cubic LiZrRhPb (F-43m) by rVV10 → volume 18.1 Å^3/atom
rhombohedral Ir₂Cu₅ (R-3m) by PET-OMat-S (machine-learned potential) → volume 12.9 Å^3/atom
monoclinic Cu₄NiSn (C2) by HSE12s → volume 13.3 Å^3/atom
trigonal La₃In₂Ga (P-3m1), -0.8% (11-20) biaxial strain by HSE → volume 29.3 Å^3/atom
trigonal Ge₅SnS₅Se (P3m1), pressure: 1.5 GPa by GGA-PBEsol → volume 19.7 Å^3/atom
orthorhombic SrCuS₂ (Cmcm) by GGA-PBEsol → volume 22.3 Å^3/atom
monoclinic benzene (C₆H₆) by r²SCAN+D3(BJ) → volume 9.2 Å^3/atom; vs observed: volume 8.51 Å³/atom (296 K, diffraction)
anti-rutile Ti₂N by GGA-PBEsol → volume 12.0 Å^3/atom; vs observed: volume 12.37 Å³/atom (diffraction)